DFT results

Q: What does r2SCAN+rVV10 give for HgBeTe2 (Cm)?
A: The single-axis rms displacement u_rms (Hg, 0 K) is 0.044 Å, the single-axis rms displacement u_rms (Be, 0 K) is 0.073 Å and the single-axis rms displacement u_rms (Te, 0 K) is 0.040 Å.

Q: What does r2SCAN give for AuPd3La2As4 (P-4m2)?
A: The principal EFG component Vzz at the Au site is -1.09 ×10²¹ V/m² and the EFG asymmetry (Au) is 0.00.

Task: estimate the LAK result for rock-salt LiH.
Answer: elastic stiffness coefficient c33 77.0 GPa, elastic stiffness coefficient c44 52.8 GPa and elastic stiffness coefficient c66 52.8 GPa
When it is measured, the C44 is 42.4 GPa (single crystal, ultrasonic sound velocity).

Task: estimate the r2SCAN result for Co8IrS8 (Fm-3m) (remark: The state that began with all its spins parallel has lost its moments, and lies 1.9 meV per spin above this order in r2SCAN, which is far less than parallel spins do in the model. So its spins don't follow the model, and none of these values can be relied on).
Answer: θCW -354 K

Q: What does r2SCAN+rVV10 give for body-centered cubic Nb (110) covered by orthorhombic Pd7Se4 (110)?
A: The ideal work of separation (W_sep) is 3.82 J/m2, the shortest interfacial contact distance is 2.59 Å and the work function of the film minus that of the substrate is 0.45 eV.

Q: What does HSE06 + spin-orbit coupling give for electron carriers in Sr2Ba3Si2N6 (C2/c)?
A: The peak thermoelectric power factor per relaxation time at 900 K is 12 ×10¹⁰ W/(m K² s).

Q: What does r2SCAN give for InAu2Zr2 (P4/mbm)?
A: The Au NQCC (absolute value) is 126 MHz and the highest Au NQR frequency is 65.9 MHz.

Q: What does r2SCAN give for Pt9CoNb2 (P4/mmm)?
A: The Co NQCC (absolute value) is 46.3 MHz and the highest Co NQR frequency is 9.91 MHz.

Q: What does r2SCAN + spin-orbit coupling give for Pt2PdNi (R-3m)?
A: The magnetic anisotropy energy density is 5.28 MJ/m³, the magnetic anisotropy energy (MAE) is 1.9 meV per magnetic atom, the anisotropy field Ba is 35 T, the magnetic hardness parameter √(K/(μ₀M_s²)) is 6.70 and the upper limit of the energy product is 29 kJ/m³.

Task: estimate the r2SCAN result for In5AuBa2 (Cmcm).
Answer: principal EFG component Vzz at the Au site 36.3 ×10²¹ V/m², EFG asymmetry (Au) 0.16, Au NQCC (absolute value) 480 MHz and highest Au NQR frequency 241 MHz

Task: estimate the r2SCAN+rVV10 result for trigonal GeO2 (10-10) covered by hexagonal MoN (11-20).
Answer: interface dipole potential step ΔV -1.12 eV

Task: estimate the r2SCAN+U result for MnBi2TeO8 (C2/m).
Answer: product of resistivity and electron mean free path along the least favourable axis 290 ×10⁻¹⁶ Ω m²